First-principles data

B2 RbI / r2SCAN meta-GGA / volume per atom 43.5 A^3/atom; vs measured: RbI (Fm-3m): volume 49.47 Å³/atom (diffraction)
TiAlAs in Fdd2, +1.2% biaxial strain in the (001) plane / r2SCAN meta-GGA / volume per atom 16.0 A^3/atom